Calculated properties

Task: estimate the WC result for Ba2MgMoO6 (Fm-3m).
Answer: atomic volume 13.1 Å³ per atom

Task: estimate the MACE-MPA-0 (machine-learned potential) result for Na₂CdTiO₄ (I4̄).
Answer: atomic volume 15.7 Å³ per atom

Experimentally, TiO2 (P42/mnm) has a volume of 10.41 Å³/atom (diffraction).
Task: estimate the DFT (PBEsol) result for TiO2-II (Pbcn).
Answer: atomic volume 10.2 Å³ per atom

Q: What does DFT (PBEsol) give for SrYO4 (C2/m)?
A: The atomic volume is 14.3 Å³ per atom.